Computed values

| Compound | Symmetry | System | Theory | Remark | Maximum zone-center phonon frequency (no LO-TO splitting) [cm^-1] | lab value |
|---|---|---|---|---|---|---|
| 27R-SiC | - | uniaxial strain ∥ [1-100]: -1.5% | MACE-MPA-0 (machine-learned potential) | without LO-TO splitting | 875 | unstrained SiC (3-layer polytype, F-43m): highest zone-centre phonon 795 cm⁻¹ (Raman) |
| IrAlO4 | I41md | - | GGA-PBEsol | without LO-TO splitting | 776 | - |
| Rb2InBi | Cmcm | - | GGA-PBEsol | without LO-TO splitting | 118 | - |
| CaMnAs | P4/nmm | constrained to the BaMnAs lattice | HSE06+D3(BJ) | doubtful: it relaxed to a cell whose proportions differ from the given one's by over 8%; without LO-TO splitting | 203 | - |
| Sc2HfN2 | Immm | - | MACE-MPA-0 (machine-learned potential) | without LO-TO splitting | 514 | - |
| CdAsO2Cl | P21/m | constrained to the CdSbO2Cl lattice | r2SCAN meta-GGA | without LO-TO splitting | 639 | - |
| Ni2AgSn | P63/mmc | - | PET-OMat-S (machine-learned potential) | without LO-TO splitting | 228 | - |
| PbCdSnS3 | P3m1 | (0001)-plane biaxial strain: -0.75% | HISS | without LO-TO splitting | 264 | - |
| In3Al3NP5 | P3m1 | at p = 4.5 GPa | PET-OMat-S (machine-learned potential) | without LO-TO splitting | 523 | - |
| ScPt2Cd | I-4m2 | - | GGA-PBEsol | without LO-TO splitting | 243 | - |
| PtAu2 | P-3m1 | - | HSE06 hybrid DFT | without LO-TO splitting | 141 | - |
| In3Sb2 | P-3m1 | - | MACE-MPA-0 (machine-learned potential) | without LO-TO splitting | 118 | - |
| MoO2I2 | C2/c | at p = 4 GPa | r2SCAN+rVV10 | without LO-TO splitting | 854 | - |
| TaZn2Al | P4/mmm | - | HSE06 hybrid DFT | without LO-TO splitting | 321 | - |
| SrAg5 | F-43m | - | HSE06 hybrid DFT | without LO-TO splitting | 200 | - |
| MgSc3N | Pm-3m | - | GGA-PBEsol | without LO-TO splitting | 402 | - |
| RbNaCdF6 | P312 | applied [11-20]–[0001] shear of +3% | GGA-PBEsol | without LO-TO splitting | 447 | - |
| HgTlGaSnBr4 | Cm | - | HSE06 hybrid DFT | without LO-TO splitting | 129 | - |
| HgSe | P3221 | - | r2SCAN meta-GGA | without LO-TO splitting | 227 | HgSe (F-43m): highest zone-centre phonon 133 cm⁻¹ (90 K, Raman scattering) |
| BaZnCu2P2 | P-3m1 | - | GGA-PBEsol | without LO-TO splitting | 281 | - |
| chalcopyrite-type ZnGeP2 | - | (001)-plane biaxial strain: -1% | GGA-PBEsol | without LO-TO splitting | 391 | unstrained ZnGeP2 (I-42d): highest zone-centre phonon 399 cm⁻¹ (optical phonon spectroscopy) |
| Ag2HgSnS2Se2 | Fmm2 | - | r2SCAN meta-GGA | without LO-TO splitting | 315 | - |
| NaAg4Br5 | I4/mmm | +0.8% biaxial strain in the (001) plane | GFN1-xTB (tight binding) | without LO-TO splitting | 176 | - |
| RbNa2Sc3S6 | Cm | constrained to the RbNa2Sc3Se6 lattice | r2SCAN meta-GGA | doubtful: a control may not isolate what it is meant to, or may not be quite as described; without LO-TO splitting | 311 | - |